Simulation summary

r²SCAN+rVV10 run on cubic Ba₃BiBr₃ in Pm3̄m, no. 221 finished: volume = 44.6 A^3/atom
DFT (r2SCAN) run on tetragonal Na₂C₂O₄ (sodium oxalate) in I4₁/amd, no. 141 finished: highest Γ-point phonon frequency without LO–TO splitting = 1600 cm-1, dominant Raman peak position (120–400 cm⁻¹ window) = 122 cm-1, Raman scattering efficiency of the strongest peak in the 120–400 cm⁻¹ range = 68.5 10⁻⁹ per cm and steradian, total Raman scattering efficiency in the 120–400 cm⁻¹ range (excluding LO modes) = 78.6 10⁻⁹ per cm and steradian, fraction of the full spectrum's integrated Raman intensity due to the strongest line from 120 to 400 cm⁻¹ = 54 %; vs measured: Na2C2O4 (P21/c): highest zone-centre phonon 1643 cm⁻¹ (Raman microprobe)
DFT (r2SCAN) run on LiSc2Ru in Fm-3m finished: formation energy with respect to competing phases = 35 meV atom⁻¹, density of states at the Fermi level = 0.71 per eV per atom
r²SCAN, averaged at 300 K run on rhombohedral HfS₂ (hafnium disulfide) in R3̄m, no. 166 finished: direction-averaged hole mass = 0.54 m0
hybrid DFT (HSE06) run on monoclinic TaNbO₂Cl₄ in C2, no. 5 finished: calculated VBM–CBM gap = 1.73 eV
G₀W₀@r²SCAN run on SnWO4 in P21/c, gap: G0W0 finished: calculated Eg^dir (G0W0, no excitonic effects) = 3.69 eV
an independent-particle absorption spectrum (r²SCAN+rVV10, shifted to HSE06's gap) run on tetragonal MgAl₂GeAs₄ in I4̄, no. 82 finished: photovoltaic efficiency limit for an absorber thickness of 100 nm = 17.5 %, birefringence at 589 nm = 0.050, refractive index at a wavelength of 589 nm = 3.54, calculated offset of the absorption edge above Eg = 0.22 eV
DFT (r2SCAN) run on Mg2InN in P63/mmc finished: net magnetic moment μ = 0.00 μB per atom
r²SCAN+rVV10 run on Rb2Be2O3 in P21/c finished: density = 3.22 g/cm^3, formation energy with respect to competing phases = 54 meV atom⁻¹, cohesive energy per atom = 4.84 eV/atom
the learned potential PET-MAD, at its own relaxed structure and not DFT's run on tetragonal Na₂LaPdBi₄ in P4/nmm, no. 129 finished: equilibrium volume predicted by a machine-learned interatomic potential = 27.62 A^3/atom, MLIP formation energy (MLIP-relaxed structures) = -0.603 eV/atom, formation energy with respect to competing phases, with relaxations and energies from the same ML interatomic potential = 5 meV atom⁻¹
DFT (r2SCAN) run on tetragonal YZr₂H₃ in P4/nmm, no. 129 (remark: the magnetic order is undecided) finished: largest site-resolved magnetic moment = 0.30 μB, saturation magnetization = 0.00 T, magnitude of the spin polarisation of the Fermi-level density of states = 0.0 %, energetic preference for ferromagnetism over the lowest-lying alternative ordering = -1 meV per magnetic atom
r²SCAN+rVV10 run on PdPt2S6 in P-3m1, temperature: 300 finished: 4-phonon to total scattering rate ratio for heat-carrying modes (phonon BTE, r2SCAN, 300 K) = 6 %, mean free path above which phonons carry half of the heat at 300 K (Boltzmann transport, r²SCAN) = 232.3 nm
r²SCAN+D4 run on tetragonal YAsPoTe₃ in P4mm, no. 99 finished: calculated VBM–CBM gap = 0.00 eV
r²SCAN+rVV10 run on orthorhombic Zn₂H₃(BF₄) in Pmn2₁, no. 31 finished: calculated VBM–CBM gap = 4.42 eV
DFT (r2SCAN) run on monoclinic Li₇Sn₃ in P2₁/m, no. 11 finished: volume = 18.2 A^3/atom; vs measured: volume 18.36 Å³/atom (diffraction)
DFT (r2SCAN) run on orthorhombic ThMn₂SiC in Cmcm, no. 63 finished: largest site-resolved magnetic moment = 2.69 μB, saturation magnetization = 0.00 T, magnitude of the spin polarisation of the Fermi-level density of states = 0.0 %, energetic preference for ferromagnetism over the lowest-lying alternative ordering = -201 meV per magnetic atom